DFT (r2SCAN) run on tetragonal GdGe₂Mn₂ (I4/mmm) finished: theoretical energy gap = 0.0 eV
hybrid DFT (HSE06) run on monoclinic CuPS₃Tl (P2₁/c) finished: theoretical energy gap = 3.0 eV
hybrid DFT (HSE06) run on monoclinic Cr₃CsS₅ (C2/m) finished: theoretical energy gap = 2.0 eV
hybrid DFT (HSE06) run on monoclinic Li₃Mg₂O₆Pd (C2/m) finished: theoretical energy gap = 0.0 eV
hybrid DFT (HSE06) run on NiAs-type chromium monotelluride finished: theoretical energy gap = 0.0 eV [experiment: band gap = 0 eV (B8_1 (NiAs type), metallic, no gap)]
hybrid DFT (HSE06) run on monoclinic KNaS₄W (P2₁/m) finished: theoretical energy gap = 2.6 eV
r2SCAN+rVV10 run on orthorhombic As₅K₆Sn₃ (Pmmn) finished: theoretical energy gap = 0.9 eV
hybrid DFT (HSE06) run on monoclinic Ga₂InMoO₆ (C2/c) finished: theoretical energy gap = 1.6 eV
DFT (r2SCAN) run on BaPd3Sn2 (P6/mmm) finished: theoretical energy gap = 0.0 eV
hybrid DFT (HSE06) run on monoclinic Cu₂HfS₃ (C2/m) finished: theoretical energy gap = 1.6 eV
hybrid DFT (HSE06) run on ZnAl2Se4 (I-4) finished: theoretical energy gap = 3.3 eV [experiment: band gap = 3.52 eV (13 K, optical energy gap)]
r2SCAN+U run on monoclinic Ba₂O₆PuTa (C2/m) finished: theoretical energy gap = 1.7 eV
r2SCAN+rVV10 run on monoclinic Cs₃O₃SV (P2₁/m) finished: theoretical energy gap = 3.4 eV
hybrid DFT (HSE06) run on tetragonal CoCuSi₂Zr (I4̄m2) finished: theoretical energy gap = 0.0 eV
DFT (r2SCAN) run on tetragonal AlCu₄Zr₅ (P4/mmm) finished: theoretical energy gap = 0.0 eV
hybrid DFT (HSE06) run on orthorhombic B₄HoMo (Pbam) (remark: 4f levels left out) finished: theoretical energy gap = 0.5 eV